DFT results

Q: What does HSE06 give for Al3BN4 (space group P-43m)?
A: The calculated lowest direct band-gap energy E_dir is 4.622 eV.

Task: estimate the HSE06 result for KNaTeBr6 (space group #149) (-0.5% uniaxial deformation along [11-20]).
Answer: calculated lowest direct band-gap energy E_dir 3.312 eV

Q: What does DD-r2SCANH give for KMg4As3 (space group #166) (with the lattice vectors of KMg4Sb3)?
A: The calculated lowest direct band-gap energy E_dir is 1.276 eV.

Q: What does r2SCAN+D3(BJ) give for ordered Ga0.75Al0.25P (space group #25)?
A: The calculated lowest direct band-gap energy E_dir is 1.917 eV.

Q: What does DD-r2SCANH give for Bi4O7 (space group P-1) (+3% biaxial strain in the (100) plane, other dimensions held)?
A: The calculated lowest direct band-gap energy E_dir is 2.860 eV.
In experiments on unstrained Bi4O7 (P-1), the band gap is 1.82 eV (powder, UV-vis diffuse reflectance).

Task: estimate the HISS+SOC result for AuAgF6 (space group #149).
Answer: calculated lowest direct band-gap energy E_dir 1.823 eV

Q: What does CAM-B3LYP give for InAl3AsBi3 (space group #38) (with the lattice vectors of InAl3AsSb3)?
A: The calculated lowest direct band-gap energy E_dir is 2.660 eV.

Task: estimate the r2SCAN0 result for Ca3Zn5S5Se3 (space group #156).
Answer: calculated lowest direct band-gap energy E_dir 3.288 eV

Q: What does PBE0+SOC give for NaIn2I3 (space group #71) (-4.5% biaxial strain parallel to (010), zero out-of-plane strain)?
A: The calculated lowest direct band-gap energy E_dir is 2.679 eV.

Task: estimate the LDA result for ordered Al0.75Ga0.25O (space group #1) (+2.4% uniaxial deformation along [001]).
Answer: calculated lowest direct band-gap energy E_dir 2.321 eV

Task: estimate the DD-RSH-CAM+SOC result for Sr5Sb2OTe (space group P4/mmm).
Answer: calculated lowest direct band-gap energy E_dir 1.524 eV

Q: What does DD-PBE0 give for Cd7HgS8 (space group P3m1)?
A: The calculated lowest direct band-gap energy E_dir is 1.811 eV.

Q: What does DD-RSH-CAM give for rubidium hexafluoronickelate(IV) (space group #225) (with the lattice vectors of Cs2NiF6)?
A: The calculated lowest direct band-gap energy E_dir is 9.074 eV.

Task: estimate the GW (G0W0@HSE06) result for B2AsSb (space group #115) (+3% shear, axes [100] and [001]).
Answer: calculated lowest direct band-gap energy E_dir 1.536 eV

Task: estimate the DD-RSH-CAM result for β-cristobalite SiO2 (space group I-42d).
Answer: calculated lowest direct band-gap energy E_dir 11.10 eV
When SiO2 (P42/mnm) is measured, the optical gap is 8.75 eV (single crystal, 290 K, optical absorption threshold).

Q: What does HSE06 give for ordered Mg0.4Zn0.6S (space group #160)?
A: The calculated lowest direct band-gap energy E_dir is 3.578 eV.

Q: What does DD-r2SCANH give for Ag2PtF6 (space group #148) (+2.25% shear, axes [1-100] and [0001])?
A: The calculated lowest direct band-gap energy E_dir is 6.223 eV.

Q: What does HSE06 give for CuGa2PSe2 (space group I-4m2) (on the lattice of CuIn2PSe2)?
A: The calculated lowest direct band-gap energy E_dir is 0.581 eV.

Q: What does HSE06+D3(BJ) give for W3MoS3Se5 (space group P3m1)?
A: The calculated lowest direct band-gap energy E_dir is 1.520 eV.

Q: What does DD-RSH-CAM give for ordered Mg0.8Cd0.2O (space group #87)?
A: The calculated lowest direct band-gap energy E_dir is 6.305 eV.

Task: estimate the B3PW91 result for β-Ga2O3 (space group C2/m) (+2% biaxial strain in the (001) plane, other dimensions held).
Answer: calculated lowest direct band-gap energy E_dir 4.041 eV
When unstrained Ga2O3 (β, C2/m) is measured, the smallest direct gap is 4.9 eV (ARPES).

Q: What does r2SCAN+D3(BJ) give for LaTeF (space group P-6m2)?
A: The calculated lowest direct band-gap energy E_dir is 1.036 eV.

Task: estimate the PBE0-1/3 result for ordered AlP0.5As0.5 (space group #115) (under 8 GPa pressure).
Answer: calculated lowest direct band-gap energy E_dir 3.174 eV

Task: estimate the HSE06 result for Mg2HfO4 (space group #12).
Answer: calculated lowest direct band-gap energy E_dir 5.551 eV

Q: What does HISS give for HfSH2 (space group #160)?
A: The calculated lowest direct band-gap energy E_dir is 1.605 eV.

Task: estimate the MS1 result for low-pressure magnesium boron nitride (+1.5% biaxial strain parallel to (0001), zero out-of-plane strain).
Answer: calculated lowest direct band-gap energy E_dir 1.723 eV

Q: What does B1WC give for LiVCoAl (space group #216)?
A: The calculated lowest direct band-gap energy E_dir is 1.527 eV.

Q: What does PBEsol give for cesium hexachlorotitanate (space group #164)?
A: The calculated lowest direct band-gap energy E_dir is 2.272 eV.

Task: estimate the HSE06 result for silver aluminium telluride (space group #31) (ε_biax = +0.8% in the (100) plane).
Answer: calculated lowest direct band-gap energy E_dir 0.743 eV, E_strained − E_unstrained 0.822 meV atom⁻¹ and average in-plane stress (σxx + σyy)/2 (tensile > 0) 0.554 GPa
Experiment gives unstrained AgAlTe2 (chalcopyrite, I-42d) a band gap of 2.27 eV (direct).

Task: estimate the HSE12s result for GaAl3N2P2 (space group #156) (ε_biax = +3% in the (0001) plane).
Answer: calculated lowest direct band-gap energy E_dir 0.332 eV

Task: estimate the LDA result for CsKPdC2 (space group P3m1).
Answer: calculated lowest direct band-gap energy E_dir 1.624 eV

Q: What does r2SCAN0 give for ordered Si0.5Ge0.5O2 (space group #9) (ε_biax = +0.8% in the (001) plane)?
A: The calculated lowest direct band-gap energy E_dir is 7.822 eV.